Cu2Sb-type manganese aluminum germanide [P4/nmm]
functional: r2SCAN meta-GGA
net magnetic moment μ: 0.79 μ_B/atom
lab value: saturation moment per atom = 0.567 μB (Cu2Sb type, spontaneous moment)

monoclinic barium bismuthate [C2/m], ε_biax = +2% in the (001) plane
functional: HSE12s
calculated VBM–CBM gap: 1.01 eV

Mo3 Sb1 [Pm-3n]
functional: r²SCAN+SOC
cell volume per atom: 16.5 Å^3/atom

Cd1 Ge1 Se1 Te1 [P3m1]
functional: rVV10
calculated VBM–CBM gap: 0.00 eV

CuSc2O [R3m], +3% biaxial strain in the (0001) plane, other dimensions held
functional: r2SCAN meta-GGA
remark: without LO-TO splitting
ω_max(Γ): 315 cm-1

B6 Mo2 Nb3 W1 [C2]
functional: r2SCAN meta-GGA
minimum optical phonon frequency ω_min at the Γ point (imaginary modes negative): 161.3 cm-1

Br1 Cs1 F2 [P6_3/mmc]
functional: r2SCAN meta-GGA
remark: doubtful
m_h* (harmonic average over directions): 3.587 mₑ

C1 Hf1 N1 Nb1 [I4_1md]
functional: optB88-vdW
D(E) averaged from about 0.2 eV below to about 0.2 eV above E_F: 0.308 states/eV per atom

K2CdThTe3S [Pm]
functional: DFT (PBEsol)
remark: doubtful: the cell and its end members may not have kept one structure
mixing enthalpy with respect to P2/m K2CdThTe4 and P2/m K2CdThS4: 13.78 meV per atom

Al2BiSbTe4 [P2/m], at 3 GPa
functional: MACE-MPA-0 (machine-learned potential)
cell volume per atom: 26.8 Å^3/atom

Hf1 Mo1 Ni1 Ti1 [F-43m]
functional: DFT (PBEsol)
remark: without LO-TO splitting
ω_max(Γ): 242 cm-1

Cl2 Cu1 Li4 N1 [Immm]
functional: HSE06 hybrid DFT
average electron effective mass: 0.51 mₑ

AgIn2AsSe2 [I-4m2]
functional: PET-OMat-S (machine-learned potential)
bulk modulus B: 45 GPa

Cd1 S4 Sn3 [P4/mmm]
functional: PET-OMat-S (machine-learned potential)
second-order elastic constant C44: 12.15 GPa
Poisson's ratio from the Hill-averaged bulk and shear moduli: 0.312
v_L (polycrystal): 4.095 km/s
transverse sound velocity v_t of the polycrystalline aggregate: 2.140 km/s
θ_D from elastic constants: 247.0 K

As4 Be1 Ge1 Mn1 Si1 [I-4]
functional: DFT (PBEsol)
minimum optical phonon frequency ω_min at the Γ point (imaginary modes negative): 81.62 cm-1

ordered Ge0.25Si0.75 [P-4m2], [100], [001] shear strain component = +3%
functional: HSE06 hybrid DFT
calculated VBM–CBM gap: 0.78 eV

Pd1 Pt3 Sc4 Zn2 [Cm]
functional: MACE-MPA-0 (machine-learned potential)
cell volume per atom: 18.4 Å^3/atom

Ba2SrAl2As4 [C2/m]
functional: DFT (PBEsol)
modulus of rigidity (Hill average): 24.19 GPa
Young's modulus (Voigt–Reuss–Hill average): 60.80 GPa
Poisson's ratio from the Hill-averaged bulk and shear moduli: 0.257
v_L (polycrystal): 3.914 km/s
transverse sound velocity v_t of the polycrystalline aggregate: 2.240 km/s
θ_D from elastic constants: 245.8 K

Al1 Cu1 Ni1 Ti1 [F-43m], under 8 GPa pressure
functional: PET-OMAD-S (machine-learned potential)
minimum optical phonon frequency ω_min at the Γ point (imaginary modes negative): 142.4 cm-1

Hf3ZrPd2 [P4mm]
functional: r²SCAN+rVV10
calculated VBM–CBM gap: 0.00 eV

Mg1 Rh2 Y2 [Immm], under 1.5 GPa pressure
functional: r2SCAN meta-GGA
remark: without LO-TO splitting
ω_max(Γ): 322 cm-1

Br5 I1 K2 Zr1 [I4mm]
functional: HSE06 hybrid DFT
calculated VBM–CBM gap: 3.45 eV

Cs2ZnF5 [P4/mmm], -2% biaxial strain in the (001) plane
functional: HSE06 hybrid DFT
remark: without LO-TO splitting
ω_max(Γ): 480 cm-1

Al1 Ti1 [Cmme]
functional: DFT (PBEsol)
remark: doubtful: it relaxed to a cell whose proportions differ from the given one's by over 8%
ρ(300 K): 44.2 μΩ·cm
lab value: Al1 Ti1 (P4/mmm): resistivity = 31 μΩ cm (295 K)

ordered Y2Se0.5S2.5 [P-1]
functional: r2SCAN meta-GGA
cell volume per atom: 26.5 Å^3/atom

F4 Na1 Sc1 [P4/mmm]
functional: SevenNet-0 (machine-learned potential)
modulus of rigidity (Hill average): 39.12 GPa
Young's modulus (Voigt–Reuss–Hill average): 100.6 GPa
second-order elastic constant C11: 171.0 GPa
second-order elastic constant C12: 84.07 GPa
second-order elastic constant C13: 27.30 GPa
second-order elastic constant C33: 117.2 GPa

Be1 S2 Se1 Te1 Zn3 [Pmm2]
functional: vdW-DF3-opt2
calculated VBM–CBM gap: 1.01 eV

yttrium monocarbide (YC) [R-3m]
functional: HSE06 hybrid DFT
D(E) averaged from about 0.2 eV below to about 0.2 eV above E_F: 0.288 states/eV per atom
mean Fermi velocity ⟨v_F⟩: 3.801 10⁵ m/s

Cr2NiAu3Pd2 [Fmmm]
functional: r2SCAN meta-GGA
net magnetic moment μ: 0.95 μ_B/atom

Cu1 Ni1 [Amm2], cell parameters taken from RhCu
functional: r2SCAN meta-GGA
D(E) averaged from about 0.2 eV below to about 0.2 eV above E_F: 1.038 states/eV per atom
electron spin polarization in an energy window around E_F: -63.24 %
maximum local spin moment: 0.643 μ_B
direction-averaged Drude plasma frequency: 5.030 eV
direction-averaged ρλ: 9.648 10⁻¹⁶ Ω m²

ordered Ta0.2Nb0.8N [P-6m2]
functional: mBEEF
cell volume per atom: 10.7 Å^3/atom

ordered Ge0.5Si0.5O2 [Cmmm], ε_biax = +1% in the (001) plane
functional: r2SCAN meta-GGA
maximum first-shell bond length around germanium: 1.944 Å
(001) out-of-plane strain: -0.540 %